{"compound": "α-tetrafluoromethane", "space_group": "C2/c", "method": "HSE06+D3", "theoretical electronic band gap [eV]": 11.8}
{"compound": "CsKPdSi2", "space_group": "P-6m2", "method": "PBEsol", "ΔH_f [eV/atom]": 0.0}
{"compound": "MnNi3Al2", "space_group": "P4/mmm", "method": "PBEsol+SOC", "mean density of states in a window of roughly ±0.2 eV centred on E_F [states/eV per atom]": 0.558, "maximum atom-resolved spin moment [μ_B]": 3.415, "highest atom-resolved orbital moment m_L in absolute value [μ_B]": 0.023}
{"compound": "Sc2PdGa2", "space_group": "P4/mbm", "method": "HSE06", "single-crystal elastic constant C33 [GPa]": 143.9, "single-crystal elastic constant C44 [GPa]": 73.35, "Poisson's ratio (Voigt–Reuss–Hill average)": 0.288}
{"compound": "Sb3S4", "space_group": "C2/m", "method": "r2SCAN+rVV10", "⟨d⟩ from the Sb site to its 6 NNs [Å]": 2.857}
{"compound": "ω-titanium", "system": "+0.5% uniaxial strain along [0001]", "lab value": "unstrained Ti (P63/mmc): volume 17.64 Å³/atom (diffraction)", "method": "PBEsol", "V/N [A^3/atom]": 17}
{"compound": "AuCd5Ga4", "space_group": "R-3m", "method": "SG4", "remark": "doubtful: it includes the strain energy of another functional's geometry", "ΔH_f [eV/atom]": 0.0}
{"compound": "CuBeSe2", "space_group": "I-42d", "system": "-1% uniaxial strain along [110]", "method": "PET-OMat-S (machine-learned potential)", "strain energy per atom [meV per atom]": 0.295, "uniaxial tensile stress (negative in compression) [GPa]": -0.484}
{"compound": "Ba6Bi3O2", "space_group": "I4/mmm", "method": "r²SCAN", "unit-cell edge length a [Å]": 5.341, "unit-cell parameter c [Å]": 28.55, "density [g/cm³]": 6.046, "nearest-neighbor distance averaged over all atoms [Å]": 2.912}
{"compound": "Ca2PdGa3Al4", "space_group": "P-4m2", "method": "optB88-vdW", "V/N [A^3/atom]": 20}
{"compound": "3R-calcium digermanide", "space_group": "R-3m", "method": "HSE06", "mean density of states in a window of roughly ±0.2 eV centred on E_F [states/eV per atom]": 0.130}
{"compound": "HfTi7O16", "space_group": "P1", "system": "-1% uniaxial strain along [001]", "method": "LDA", "theoretical electronic band gap [eV]": 2.3}
{"compound": "AuNi2InSb", "space_group": "P3m1", "method": "PET-OMat-S (machine-learned potential)", "minimum optical phonon frequency ω_min at the Γ point (imaginary modes negative) [cm-1]": 59.04}
{"compound": "Xe", "space_group": "P63/mmc", "system": "at 6 GPa", "method": "PBEsol+D3(BJ)", "V/N [A^3/atom]": 36}
{"compound": "Hf3Pb", "space_group": "Pm-3m", "method": "PET-OMat-S (machine-learned potential)", "V/N [A^3/atom]": 22}
{"compound": "Ti3Mo2C2N3", "space_group": "R3m", "system": "at 16 GPa", "method": "r²SCAN", "unit-cell edge length a [Å]": 2.973, "unit-cell parameter c [Å]": 37.21, "density [g/cm³]": 7.023, "nearest-neighbor distance averaged over all atoms [Å]": 2.092, "shortest Mo–neighbor distance in the first coordination shell [Å]": 2.103, "maximum first-shell bond length around molybdenum [Å]": 2.213}